## CsRbGe2Cl6 in Pm, #6, +1.6% uniaxial strain along [100], other dimensions held
hybrid DFT (HSE06) results
calculated smallest direct gap: 4.712 eV

## Sn2SiGeO8 in Immm, #71, -2.25% biaxial strain in the (001) plane, other dimensions held
HSE06@PBE results
calculated smallest direct gap: 4.006 eV

## PbBi2Sb2Te7 in P3m1
HSE06@PBE results
remark: doubtful: the step to a band edge, which was taken from another method's bands, may not hold here
calculated smallest direct gap: 0.393 eV

## PbSrZr2O6 in P4/mmm, #123
DFT (PBE) results
calculated smallest direct gap: 3.224 eV

## WMo3O12 in Pm, #6
HSEsol results
calculated smallest direct gap: 3.510 eV

## Y3InGaN5 in R3m
DFT (LDA) results
calculated smallest direct gap: 1.464 eV

## Ga4N3F3 in C2, #5
HSE06@PBE results
calculated smallest direct gap: 2.356 eV

## C in Fd-3m, +3% biaxial strain in the (001) plane
r2SCAN+D3(BJ)-ATM results
calculated smallest direct gap: 5.102 eV
experiment: unstrained C (diamond, Fd-3m): smallest direct gap 7.3 eV (Γ25'v to Γ15c)

## InS in P-6m2, -1.5% biaxial strain in the (0001) plane
B3PW91 results
calculated smallest direct gap: 2.173 eV
experiment: unstrained InS (orthorhombic, Pnnm): smallest direct gap 2.58 eV (single crystal, 10 K, optical absorption)

## HgZnS2 in R3m, #160, +2% biaxial strain in the (0001) plane
DFT (LDA) results
calculated smallest direct gap: 0.476 eV

## PbAl2TiO6 in R32, #155
DFT (r2SCAN) results
calculated smallest direct gap: 1.397 eV

## VFe2Al in Fm-3m
HSEsol results
calculated smallest direct gap: 1.341 eV